DFT results

dinickel boride (Ni2B) (space group No. 140); PET-OMat-S (machine-learned potential); cell volume per atom 8.7 Å³ per atom; vs lab value: volume = 8.82 Å³/atom (diffraction)
Bi2Sb2Se3Te3 (space group No. 12); CAM-B3LYP; calculated widest gap in the density of states around E_F 2.768 eV; calculated energy separation between the highest filled and lowest empty states 2.768 eV
Nb8ReWMo2 (space group No. 12); MACE-MPA-0 (machine-learned potential); E_form -0.13 eV per atom
Y3Au4Si4 (space group Immm); PBEsol; compression modulus 121 GPa
ordered Hf0.2Ti0.8N (space group No. 139), Bi_Hf, 1 in 5; HSE06; energy of substitution 9.48 eV
RhIn2 (space group No. 140); HSE06; density of electronic states g(E) within roughly 0.2 eV on either side of the Fermi level 0.375 states/eV per atom
PbCdSeTe (space group No. 160), As_Te, 1 in 7; r2SCAN; energy of substitution 1.78 eV
As3PSe6 (space group No. 8); HSE06+D3; cell volume per atom 24.0 Å³ per atom
Pd6SnSb2 (space group No. 189), Va_Pd^0 (12-fold site), 27-atom cell, from the pure elements; PBEsol; formation energy 0.96 eV
IrPdSi2(010) (space group No. 11), 8.8 Å film; PBEsol; density of electronic states g(E) within roughly 0.2 eV on either side of the Fermi level 0.469 states/eV per atom
Hg4TeSO8 (space group No. 3); rev-vdW-DF2; cell volume per atom 18.3 Å³ per atom
ordered HgS0.125Te0.875 (space group No. 42), Ag_Hg (site 2 of 4), 1 in 16; HSE06; energy of substitution 0.71 eV
Nb8Al (space group No. 69), Zr_Nb (next to 2 Al and 12 Nb), 12.5% Zr; r2SCAN; density of electronic states g(E) within roughly 0.4 eV on either side of the Fermi level 1.052 states/eV per atom
ordered Zr0.75Ti0.25N (space group No. 2), Va_Ti^0, 32-atom cell, from the pure elements; BEEF-vdW (remark: doubtful: it includes the strain energy of another functional's geometry); formation energy 2.36 eV
Fe4PdNi7 (space group P-1); HSE06; density of electronic states g(E) within roughly 0.4 eV on either side of the Fermi level 0.317 states/eV per atom; spin polarisation in the vicinity of the Fermi level -37.14 %; largest on-site spin moment 3.376 Bohr magnetons
Y4NiPd3As4 (space group No. 6); SevenNet-l3i5 (machine-learned potential) (remark: doubtful: the cell and its end members may not have kept one structure); excess enthalpy over a mechanical mixture of Pnma YPdAs and Pnma YNiAs 19.18 meV/atom
NbCo(010) (space group No. 62), 5.9 Å film; PBEsol; density of electronic states g(E) within roughly 0.2 eV on either side of the Fermi level 1.031 states/eV per atom
ZrSe2 (space group C2/m); MACE-MPA-0 (machine-learned potential); cell volume per atom 22.1 Å³ per atom
Mo6Ni7 (space group R-3m); PBEsol; density of electronic states g(E) within roughly 0.4 eV on either side of the Fermi level 1.183 states/eV per atom
LaPd4Al2 (space group No. 139); LDA; density of electronic states g(E) within roughly 0.4 eV on either side of the Fermi level 0.440 states/eV per atom
RuAgCu2 (space group P3m1), (11-20) surface, 8.0 Å film; HSE06 (remark: doubtful); E_vac − E_F 4.14 eV
Sc5RuPd4 (space group No. 123), Sc_Ru^0, 40-atom cell; PBEsol; density of electronic states g(E) within roughly 0.4 eV on either side of the Fermi level 0.707 states/eV per atom
Sc4Ir3Ag (space group R-3m), (11-20) surface, 6.8 Å film; PET-OMat-S (machine-learned potential); surface energy 1.38 J m⁻²
Fe3CoPt4(110) (space group No. 123), 5.7 Å film; r2SCAN; magnetic moment per atom 1.69 μ_B/atom
Fe2Pd6Cu(010) (space group No. 69), 10.9 Å film; optB88-vdW; E_vac − E_F 4.97 eV
MgY4In3, thin (100)-oriented layer, about 10 Å thick ({110} on the underlying cubic axes), with Hg for the outermost In; HSE06; calculated E_g 0.00 eV
Ca4Mg3H14 (space group No. 157); DD-r2SCANH; calculated widest gap in the density of states around E_F 5.241 eV; calculated energy separation between the highest filled and lowest empty states 5.241 eV
WRuNiSi3(11-20) (space group No. 160), 5.8 Å film; HSE06 (remark: doubtful: this k-mesh is coarse for a metal); E_vac − E_F 4.63 eV
VW2CN2 (space group No. 187), Va_V^0, 24-atom cell; PBEsol; density of electronic states g(E) within roughly 0.4 eV on either side of the Fermi level 0.339 states/eV per atom
Ba3Nb4O12 (space group No. 229), Va_O^0, 38-atom cell; PBEsol+DMFT; long-time d-shell moment in the paramagnet (maximum over sites) 0.266 Bohr magnetons; largest instantaneous d-shell magnetic moment 1.512 Bohr magnetons
ordered NbS0.5Se1.5 (space group No. 187), Va_S^0, 36-atom cell, from the pure elements; LDA (remark: doubtful: it includes the strain energy of another functional's geometry); formation energy 2.44 eV
TaMo3S7Se (space group No. 156), P_S (site 3 of 7), 1 in 28; MACE-MPA-0 (machine-learned potential) (remark: doubtful: it includes the strain energy of another functional's geometry); energy of substitution 1.50 eV